Simulation summary

- PtS in P42/mmc: r2SCAN lowest optical phonon at the zone centre (negative if imaginary) 107.8 cm⁻¹
- AlN in P63/mmc, +1.5% uniaxial strain along [11-20], other dimensions held: MEAM (force field) lowest optical phonon at the zone centre (negative if imaginary) 120.4 cm⁻¹
- CoNi4Si10 in Immm: GFN1-xTB (tight binding) lowest optical phonon at the zone centre (negative if imaginary) -95.83 cm⁻¹
- lonsdaleite germanium, biaxially strained by +3.6% in the (0001) plane: SevenNet-l3i5 (machine-learned potential) lowest optical phonon at the zone centre (negative if imaginary) 67.02 cm⁻¹
- lead cadmium selenide PbCd2Se3 in P-3m1, No. 164: PBE lowest optical phonon at the zone centre (negative if imaginary) 32.12 cm⁻¹
- potassium platinum carbide K2PtC2 in P-3m1, No. 164: PBEsol lowest optical phonon at the zone centre (negative if imaginary) 55.31 cm⁻¹
- scandium yttrium indium nitride Sc4YInN6 in Pm, No. 6: MACE-MPA-0 (machine-learned potential) lowest optical phonon at the zone centre (negative if imaginary) 108.2 cm⁻¹
- BaCaYTaO6 in F-43m: MACE-MPA-0 (machine-learned potential) lowest optical phonon at the zone centre (negative if imaginary) -188.2 cm⁻¹
- wurtzite aluminum phosphide in P63mc, No. 186, at 1 gigapascals: PBE+D3 lowest optical phonon at the zone centre (negative if imaginary) 99.66 cm⁻¹, mean electronic relative permittivity 8.149 [observed: AlP (F-43m) at ambient pressure: electronic permittivity = 7.54]
- In2SeS in R3m, No. 160, +1.5% uniaxial deformation along [0001]: PET-OMat-S+D3(BJ) (machine-learned potential) lowest optical phonon at the zone centre (negative if imaginary) 46.23 cm⁻¹
- SnSSe in P2/m, No. 10, +3% uniaxial deformation along [001]: PBE+D3(BJ) lowest optical phonon at the zone centre (negative if imaginary) 63.54 cm⁻¹
- MAX-phase Nb2CGe: SevenNet-0 (machine-learned potential) lowest optical phonon at the zone centre (negative if imaginary) 64.27 cm⁻¹
- PtCo3SiS2 in R-3m: MACE-MPA-0 (machine-learned potential) lowest optical phonon at the zone centre (negative if imaginary) -113.1 cm⁻¹
- AlB2-type scandium diboride: PBEsol lowest optical phonon at the zone centre (negative if imaginary) 429.5 cm⁻¹
- Ba2GaSbO6 in P4/mmm, No. 123: PET-OMAD-S (machine-learned potential) lowest optical phonon at the zone centre (negative if imaginary) 99.71 cm⁻¹
- AuCuO in Cmme: PBE lowest optical phonon at the zone centre (negative if imaginary) 55.31 cm⁻¹
- chromium niobium sulfide CrNbS4 in Cmmm, No. 65: PET-OMat-S (machine-learned potential) lowest optical phonon at the zone centre (negative if imaginary) 35.04 cm⁻¹
- SnGe9 in Cm: PET-OMAD-S (machine-learned potential) lowest optical phonon at the zone centre (negative if imaginary) 49.79 cm⁻¹
- hafnium zirconium selenide Hf3ZrSe8 in P-42m, No. 111: SevenNet-0+D3(BJ) (machine-learned potential) lowest optical phonon at the zone centre (negative if imaginary) 20.04 cm⁻¹
- YScGaN3 in Cm: PET-OMat-S (machine-learned potential) lowest optical phonon at the zone centre (negative if imaginary) 76.47 cm⁻¹
- Al2AsSb in R3m, No. 160: PET-MAD-S 1.6 (machine-learned potential) lowest optical phonon at the zone centre (negative if imaginary) 61.17 cm⁻¹
- 4H-silicon carbide: PBE lowest optical phonon at the zone centre (negative if imaginary) 190.9 cm⁻¹, mean electronic relative permittivity 7.125, long-wavelength refractive index (mean over directions) 2.669, birefringence (extraordinary less ordinary index) 0.055 [observed: electronic permittivity = 6.56 (4-layer polytype, in the basal plane, long-wavelength limit of Cauchy fit to measured indices), refractive index = 2.7 (4H); SiC (4-layer polytype, P63mc): size of the birefringence = 0.0543 (doped, at 584 nm, interference fringes in a prism)]
- indium vanadium cobalt hydride InV2CoH6 in Amm2, No. 38: PET-OMat-S (machine-learned potential) lowest optical phonon at the zone centre (negative if imaginary) -488.6 cm⁻¹
- hafnium zirconium titanium nitride Hf3ZrTi2N6 in Pm, No. 6: PET-OMAD-S (machine-learned potential) lowest optical phonon at the zone centre (negative if imaginary) 118.9 cm⁻¹